First-principles data

We ran GAM on In3 Pt5 (Pbam) and found that its enthalpy of formation is -0.49 eV/atom.
When the (010) surface plane of Au1 V1 (P2_1/m) (5.5 Å film) is calculated with PBEsol+D3(BJ)-ATM, the WF is 4.41 eV.
We ran MACE-MPA-0 (machine-learned potential) on Sn-site Bi (Bi_Sn) in Ge2 Si9 Sn1 (Cm) (1 in 4) and found that its substitution energy is 0.75 eV.
When Ag2TlAsS4 (I222) is calculated with v2-sregTM, the theoretical energy gap is 0.85 eV.
We ran DFT (PBEsol) on Zr2PdSi2 (Immm) and found that its enthalpy of formation is -1.02 eV/atom.
When the (010) surface plane of Ag5 Au6 Sn1 (C2/m) (4.4 Å film) is calculated with vdW-DF-C09, the WF is 4.48 eV.
When ordered GaP0.6As0.4 (Imm2) is calculated with HSE06 hybrid DFT, the theoretical widest DOS gap near the Fermi level E_F is 2.045 eV and the theoretical energy gap between occupied and unoccupied states is 2.045 eV. Experimentally, GaP0.6As0.4 (alloy, F-43m) has a band gap of 2.1 eV (300 K).
When C-site B (B_C) (next to 3 Mo and 3 Ti) in C2 Mo3 N2 Ti1 (P3m1) (1 in 8) is calculated with PET-OMat-S (machine-learned potential), the substitution energy is 0.87 eV.
When Rb1 S2 Se1 (P1) is calculated with DFT (PBEsol), the average high-frequency dielectric constant is 7.327 and the n_∞ (orientational average) is 2.707.
We ran HSE06 hybrid DFT on F6 Ga1 Y1 (Fm-3m) and found that its average electron effective mass is 0.59 mₑ.
When C1 Ge2 Si3 Sn2 (Pm) is calculated with SG4 (remark: doubtful: it includes the strain energy of another functional's geometry), the ΔE_mix vs. R3m Ge4Si3C and R3m Sn4Si3C is 22.29 meV/atom.
When ordered Zr0.5Ti0.5N (P4mm) is calculated with r2SCAN+D3(BJ)-ATM, the electronic density of states near the Fermi level (within about 0.4 eV) is 0.390 states/eV per atom.
When La3Pt2Cu4 (C2/m) is calculated with MACE-MPA-0 (machine-learned potential), the compression modulus is 74 GPa.
We ran r2SCAN+D3(BJ)-ATM+SOC on the (100) surface plane of Sb1 Y2 (I4/mmm) (8.7 Å film) (remark: doubtful: it includes the strain energy of another functional's geometry) and found that its γ_surf is 1.12 J/m².
We ran r2SCAN meta-GGA on Ga1 Sc2 Zn1 (Fm-3m) and found that its cell volume per atom is 18.5 A^3/atom.
When In-site Sb (Sb_In) in delafossite silver indium oxide (25% Sb) is calculated with r2SCAN meta-GGA, the unit-cell edge length a is 3.334 angstrom, the unit-cell parameter c is 19.06 angstrom, the ⟨d_NN⟩ (dopant site, 6-fold coordination) is 2.233 angstrom and the change in average atomic volume is 3.661 %.
When Mn substituting for Mg in MgAl2O4 (Cmcm) (1 in 6) is calculated with HSE06 hybrid DFT (remark: doubtful: two programs disagree under PBEsol), the substitution energy is 1.97 eV.
When Ca4 Cd1 Cu3 O8 (I4/mmm) is calculated with MACE-MPA-0 (machine-learned potential), the compression modulus is 116 GPa.
When the (11-20) surface plane of Al2 Gd1 Si2 (P-3m1) (4.2 Å film) is calculated with HSE06 hybrid DFT (remark: doubtful: it includes the strain energy of another functional's geometry), the γ_surf is 1.13 J/m².
We ran HSE06 hybrid DFT on In substituting for Mg in Mg2Ni3As (P63/mmc) (1 in 12) and found that its substitution energy is 0.29 eV.
When In-site Ge (Ge_In) (site 3 of 4) in ordered InTe0.25S0.75 (Pm) (6.25% Ge) is calculated with HSE06 hybrid DFT, the theoretical widest DOS gap near the Fermi level E_F is 0.702 eV, the theoretical energy gap between occupied and unoccupied states is 0.621 eV, the total spin moment per cell is 1 Bohr magnetons and the largest atomic spin magnetic moment is 0.180 Bohr magnetons.
When Cu1 Ni4 (C2/m) is calculated with EAM (force field), the polycrystalline shear modulus in the Voigt-Reuss-Hill approximation is 82.69 GPa, the Hill Young's modulus E_H is 213.5 GPa, the Hill-averaged Poisson ratio is 0.291, the aggregate compressional wave velocity V_P is 5.599 km/s, the v_t (polycrystal) is 3.040 km/s and the elastic Debye temperature θ_D is 453.1 K.
We ran r2SCAN+D3(BJ) on Se-site P (P_Se) (site 6 of 7) in ordered Hf0.6Zr0.4Se1.4Te0.6 (P3m1) (1 in 21) and found that its substitution energy is 1.58 eV.
We ran HSE06 hybrid DFT on Zn-site Ni (Ni_Zn) in Au2 Pt1 Zn1 (P4mm) (1 in 8) (remark: doubtful) and found that its substitution energy is 1.09 eV.
We ran r2SCAN meta-GGA on Pt-site Co (Co_Pt) in Ge1 Hf1 Pt1 (P31m) (1 in 9) (remark: doubtful: the cells may differ in a second way, such as a distortion that only some of them made, so their differences needn't come from the stated change) and found that its electronic density of states near the Fermi level (within about 0.4 eV) is 0.379 states/eV per atom.
We ran vdW-DF2 on the (10-11) surface of CaZn2P2 (P-3m1) (9.2 Å film) and found that its γ_surf is 0.90 J/m².
When Co1 Ga5 Sm1 (P4/mmm) is calculated with DFT (PBEsol) (remark: not the ground state), the unit-cell edge length a is 4.191 angstrom and the unit-cell parameter c is 6.776 angstrom. When it is measured, a = 4.242, c = 6.856 Å (X-ray powder diffraction).
When a (11-20)-oriented slab of Au1 Ga1 Zr1 (about 9 Å thick) is calculated with DFT (PBEsol), the WF is 4.56 eV.
When Al-site Ni (Ni_Al) (11-fold site) in Al5 Pd1 Zr1 (P4/mmm) (1 in 20) is calculated with r2SCAN meta-GGA, the electronic density of states near the Fermi level (within about 0.4 eV) is 0.298 states/eV per atom.
When Pb6 S5 Te1 (C2/m) is calculated with DFT (PBEsol), the elastic Debye temperature θ_D is 214.2 K.
When ordered In0.75Ga0.25Se (R3m) is calculated with DD-r2SCANH, the theoretical widest DOS gap near the Fermi level E_F is 1.397 eV and the theoretical energy gap between occupied and unoccupied states is 1.397 eV.
When F12 Fe1 Mn3 Sn2 (C2) is calculated with HISS, the theoretical energy gap is 4.58 eV.